crystal, symmetry, case, theory, result, measured
AlPt2Si2, C2/m, -, DFT-PBEsol, N(E) within ~0.2 eV of EF 0.255 states/eV per atom; arithmetic mean of the Voigt and Reuss shear moduli 53.00 GPa; polycrystalline Young's modulus (Hill) 143.5 GPa; directionally averaged bare plasma frequency 4.896 eV; direction-averaged resistivity scaling figure of merit (ρ0λ) 16.47 10⁻¹⁶ Ω m²; isotropic Poisson ratio (VRH) 0.353, -
Mg2SiO4, Fd-3m, -1.2% biaxial strain in the (001) plane, DFT (r2SCAN), mean atomic volume 9.2 Å3/atom, unstrained Mg2SiO4 (Fd-3m): volume = 9.36 Å³/atom (diffraction)
Al₃BN₄, R3m, -, DFT (r2SCAN), theoretical band gap Eg 3.62 eV, -
Ni₂ZnCa₂, Immm, -, PBEsol+DMFT, max. long-lived d moment (PM state) 0.042 Bohr magnetons; instantaneous d-shell moment (maximum over sites) 0.882 Bohr magnetons; m*/m_band 1.165, -
ordered In₀.₈Al₀.₂As₀.₈Sb₀.₂, R3m, -, hybrid DFT (HSE06), theoretical band gap Eg 0.52 eV, -
zircon-type LuVO4, I41/amd, "+2.4% biaxial strain in the (001) plane, other dimensions held", SevenNet-0+D3(BJ) (machine-learned potential), lowest optical phonon frequency at Γ (imaginary shown as negative) 80.54 cm^-1, -
ordered AlP₀.₅As₀.₅, P4̄m2, [001] axis strained uniaxially by -2.4%, optPBE-vdW, elastic strain energy 3.137 meV/atom; uniaxial stress (tension positive) -1.811 GPa, -
In3Ga4P4As3, R3m, -, DFT (r2SCAN), theoretical min. direct gap 0.437 eV, -